Calculated properties

crystal, space group, case, functional, remark, top optical phonon [cm-1], experimental value
orthorhombic Sr2OIBr, "Ima2, No. 46", -1.5% isotropic strain within the (100) plane, GGA-PBEsol, without LO-TO splitting, 459, -
tetragonal Ru2CoAl3, "P4/mmm, No. 123", -, HSE, without LO-TO splitting, 395, -
hexagonal Mn3Ge, P63/mmc, "+2.4% biaxial strain in the (11-20) plane, other dimensions held", r²SCAN, without LO-TO splitting, 259, -
BaSrBi2O2S3, Cm, -, MACE-MPA-0 (machine-learned potential), without LO-TO splitting, 573, -
trigonal Hf3Se5Te, "P3m1, No. 156", -, r2SCAN+D3(BJ), without LO-TO splitting, 228, -
orthorhombic tungsten trioxide, "Pbcn, No. 60", -0.5% uniaxial deformation along [100], GGA-PBEsol, "doubtful: the cells may differ in a second way, such as a distortion that only some of them made, so their differences needn't come from the stated change; without LO-TO splitting", 1065, -
alpha-vanadium pentoxide, "Pmmn, No. 59", +1.5% isotropic strain within the (100) plane, GGA-PBEsol, without LO-TO splitting, 1035, "unstrained V2O5 (layered V2O5 (PDF 41-1426), Pmmn): highest zone-centre phonon = 996 cm⁻¹ (powder, operando Raman spectroscopy)"
In2Al2P3Sb, R3m, on the lattice of Ga2Al2P3Sb, GGA-PBEsol, without LO-TO splitting, 480, -
rhombohedral Ba2AuO2I, "R-3m, No. 166", -, r²SCAN, without LO-TO splitting, 583, -
Sc2Hf2O7, C2/m, -, MACE-MPA-0 (machine-learned potential), without LO-TO splitting, 876, -
Sc2Rh2Zn, Immm, -, GGA-PBEsol, without LO-TO splitting, 266, -
hexagonal LaFBr2, "P63/mmc, No. 194", -, PBEsol+D3, without LO-TO splitting, 317, -
cubic SrAg5, "F-43m, No. 216", pressure: 1 GPa, LDA, without LO-TO splitting, 268, -
tetragonal CaAuZn2Ge, "I4mm, No. 107", -, r²SCAN, without LO-TO splitting, 216, -
tetragonal Hg5S2Se2Te, "I-4m2, No. 119", -, Stillinger-Weber (force field), without LO-TO splitting, 339, -
orthorhombic LuGeNO2, "Imma, No. 74", using the LaGeNO2 cell parameters, r²SCAN, without LO-TO splitting, 657, -